DFT results

rhombohedral TiZrMn2O6 [R3] was studied in DFT-HSE06, where its magnetic moment equals 0.00 μ_B/atom.
Within PBE+U, tetragonal Zn4Fe2Rb2O7 [P4_2/mnm] is found to have a magnetic moment of 0.00 μ_B/atom.
Within DFT-PBE, hexagonal Sn2Fe3V3 [P-6m2] is found to have a magnetic moment of 0.69 μ_B/atom.
Within rev-vdW-DF2, monoclinic MnPS3 [C2/m] (-3% uniaxial deformation along [100]) is found to have a magnetic moment of 0.00 μ_B/atom.
Within PBE+U, rhombohedral Ni2Sr3O6 [R-3c] is found to have a magnetic moment of 0.18 μ_B/atom.
trigonal NiCoFe [P3m1] was studied in DFT-r2SCAN, where its magnetic moment equals 1.78 μ_B/atom. Experimentally, Fe0.3333Co0.3333Ni0.3333 (alloy, Fm-3m) has a saturation moment per atom of 1.7 μB (5 K, SQUID magnetometry).
Within DFT-PBE, hexagonal Zn3FeV2 [P6_3/mmc] is found to have a magnetic moment of 0.00 μ_B/atom.
Within revPBE, orthorhombic PdPtNi2 [Pmmm] is found to have a magnetic moment of 0.54 μ_B/atom.
triclinic Rh2NiCuF12 [P-1] was studied in HSEsol, where its magnetic moment equals 0.31 μ_B/atom.
PtNi2 [P-3m1] was studied in DFT (LDA), where its magnetic moment equals 0.54 μ_B/atom.
Within DFT-r2SCAN, CoNi3Mn4O12 [C2/m] is found to have a magnetic moment of 0.15 μ_B/atom.
MnFe2Ni9 [P4/mmm] was studied in revPBE, where its magnetic moment equals 1.20 μ_B/atom.
Within DFT-PBEsol, tetragonal AlNiCoFe [P4mm] is found to have a magnetic moment of 1.09 μ_B/atom.
rhombohedral Co3MnLi4O8 [R-3m] was studied in optB88-vdW, where its magnetic moment equals 0.12 μ_B/atom.
Within DFT-PBE, CsCl-type AlFe (+1.6% biaxial strain in (001), no Poisson relaxation) is found to have a magnetic moment of 0.36 μ_B/atom.
monoclinic TiCrCN [Cm] was studied in PW91, where its magnetic moment equals 0.00 μ_B/atom.